* ordered Cd0.75Hg0.25Se0.5Te0.5 [Amm2]: DFT (PBEsol) 50th-percentile optical transition energy 3.201 eV
* titanium(III) oxide (Ti2O3) [Ia-3], at the lattice parameters of Mn2O3: r2SCAN meta-GGA electronic density of states near the Fermi level (within about 0.4 eV) 0.558 states/eV per atom, electron spin polarization in an energy window around E_F 88.56 %, isotropic shear modulus μ (Hill approximation) 63.84 GPa, polycrystalline Young's modulus (Hill) 175.1 GPa, c11 312.6 GPa, c12 184.0 GPa [experiment: unstrained Ti2O3 (R-3c): shear modulus = 94.5 GPa]
* BaTi2HfO6 [P4/mmm]: SevenNet-0 (machine-learned potential) lowest ω_opt(Γ) (< 0 if imaginary) -183.7 cm^-1
* Fe2USi2 [I4/mmm], (001)-plane biaxial strain: +2.25%: LDA (VWN) electronic density of states near the Fermi level (within about 0.2 eV) 0.894 states/eV per atom, maximum site-projected spin moment 0.005 μ_B
* GaZnF5 [Immm], [100] axis strained uniaxially by +3%: r2SCAN meta-GGA (remark: doubtful: two programs disagree under PBEsol) energy difference ΔE with respect to the unstrained lattice 6.573 meV atom⁻¹
* C10O10Tc2 [C2/c]: vdW-DF2 (remark: doubtful) electron effective mass 2.37 m_0
* CdAl2Co4Mn [Pmmm], at the lattice parameters of MnCo4Al2In: r²SCAN+rVV10 magnetic moment per atom 0.83 μB/atom
* Al6CrHf [P4/mmm], parallel spin configuration: r2SCAN meta-GGA magnetic moment per atom 0.29 μB/atom
* Pt3Co8 [C2/m]: SevenNet-0 (machine-learned potential) lowest ω_opt(Γ) (< 0 if imaginary) 54.72 cm^-1
* Ca2MnO3 [Immm], +3.6% uniaxial strain along [010], other dimensions held: PET-OMat-S (machine-learned potential) energy difference ΔE with respect to the unstrained lattice 9.066 meV atom⁻¹, axial stress under uniaxial loading (tensile positive) 5.706 GPa
* IrV4Nb [F-43m]: PET-OMat-S (machine-learned potential) longitudinal sound velocity v_l (polycrystalline) 5.571 km/s, polycrystalline shear wave velocity 2.712 km/s, θ_D from elastic constants 373.3 K
* Ga4PAsSb2 [Amm2]: DFT (PBEsol) θ_D from elastic constants 294.8 K
* Cu3Ni3Ti2 [R32]: DFT-LDA (remark: doubtful: it includes the strain energy of another functional's geometry) ΔE_f -0.29 eV atom⁻¹
* uranium dibismuthide (UBi2) [P4/nmm]: HSE06 hybrid DFT (remark: not the ground state) calculated band gap 0.00 eV [experiment: band gap = 0 eV (a metal, no gap)]
* Zn6CdTe7 [R3m]: r2SCAN meta-GGA reciprocal of the direction-averaged inverse hole effective mass 0.344 m_0
* Au4Ag2In3 [C2/m]: r2SCAN meta-GGA (remark: without LO-TO splitting) highest-frequency Γ mode without LO–TO splitting 163 cm^-1
* silane (SiH4) [I-43m], at 1 GPa: r²SCAN+D3(BJ) electron effective mass 0.83 m_0
* SeO2 [P42/mbc], +2.25% shear strain between [110] and [001]: B3LYP calculated band gap 5.35 eV
* GdAsSO2 [Cm]: SCAN0 magnetic moment per atom 1.40 μB/atom
* NiTa7 [Im-3m], (110)-plane biaxial strain: +0.75%: HSE06 hybrid DFT calculated band gap 0.00 eV
* PbFI, nanosheet, in-plane uniaxial ε = -1%, ⊥ shortest lattice translation: DFT (PBEsol) (remark: without LO-TO splitting) highest-frequency Γ mode without LO–TO splitting 331 cm^-1
* MgCd2HgTe4 [P3m1], P3m1 order with 40% unlike pairs: HSE06 hybrid DFT configurational energy relative to the ordered P3m1 structure containing 20% unlike pairs -0.965 meV atom⁻¹
* NiCo5 [Cmmm]: DFT (PBEsol) electronic density of states near the Fermi level (within about 0.2 eV) 1.108 states/eV per atom, electron spin polarization in an energy window around E_F -72.85 %, isotropic shear modulus μ (Hill approximation) 115.7 GPa, polycrystalline Young's modulus (Hill) 299.2 GPa, maximum site-projected spin moment 1.679 μ_B, ν_H 0.293
* CdCa3O [Pm-3m]: HSE06 hybrid DFT bulk modulus B_0 48 GPa
* Al2PdCo2IrMn2 [Pmmm]: optPBE-vdW electronic density of states near the Fermi level (within about 0.4 eV) 0.424 states/eV per atom, electron spin polarization in an energy window around E_F 37.40 %, maximum site-projected spin moment 3.243 μ_B
* ScRhCoSi2 [C2], +0.5% uniaxial strain along [100]: r2SCAN meta-GGA volume per atom 14.5 Å³ per atom
* AlGa2PSe3 [Cm]: LAK reciprocal of the direction-averaged inverse hole effective mass 0.914 m_0
* HfRb2ClBr5 [I4mm]: PET-MAD-S 1.6 (machine-learned potential) ΔE_f -2.05 eV atom⁻¹
* ordered Mg0.2Zn0.8S0.8Te0.2 [I-4m2]: MS2 reciprocal of the direction-averaged inverse hole effective mass 0.486 m_0
* C7H4I2Se [P2_1/m]: r²SCAN+D3(BJ)-ATM ΔE_f 0.17 eV atom⁻¹
* NiPtGe4 [P21212]: optB88-vdW volume per atom 17.5 Å³ per atom
* Si2H2Cl4 [P2_1/c], [001] axis strained uniaxially by +1%: rVV10 energy difference ΔE with respect to the unstrained lattice 0.051 meV atom⁻¹, axial stress under uniaxial loading (tensile positive) 0.072 GPa